First-principles data

crystal, symmetry, lab value, functional, result
scheelite-type LuAsO4, -, LuAsO4 (I41/amd): volume = 12.53 Å³/atom (diffraction), r2SCAN, V/N 11.2 Å3/atom
hexagonal thallium lutetium oxide (TlLuO3), "P63cm, no. 185", -, r2SCAN, "a-axis lattice thermal conductivity at room temperature (r2SCAN, phonon BTE) 3.84 W/m-K; lattice thermal conductivity along the b axis at room temperature (BTE, r2SCAN) 3.84 W/m-K; c-axis lattice thermal conductivity at room temperature from the Boltzmann transport equation with r2SCAN 5.86 W/m-K; MFP below which phonons contribute 50% of κ_lat at room temperature (r²SCAN, BTE) 65.3 nm; isotopically pure average lattice thermal conductivity at room temperature (r2SCAN, BTE) 4.56 W/m-K; four-phonon scattering fraction for heat-carrying modes at room temperature from the Boltzmann transport equation with r2SCAN 6.5 %"
trigonal indium titanium fluoride (In2TiF6), "P-3m1, no. 164", -, HSE06+D3, HSE06 maximum zone-center phonon frequency without the non-analytical term correction 596 cm-1
tetragonal Zn2SiTe4, "I-42m, no. 121", -, Boltzmann equation in r²SCAN, coherence fraction κ_C/(κ_P + κ_C) at room temperature from r2SCAN BTE calculations 1.08 %; max/min LTC anisotropy at room temperature (DFT-r2SCAN + BTE) 1.48; smallest eigenvalue of the κ_L tensor at room temperature (r2SCAN-BTE) 4.70 W/m-K; mean phonon Γ/ω at room temperature (r2SCAN BTE) 0.96 %; BTE-calculated mean phonon thermal conductivity κ_ph at room temperature using the r²SCAN functional 5.44 W/m-K; average lattice thermal conductivity at room temperature for a grain size of 20 nm (r2SCAN) 1.36 W/m-K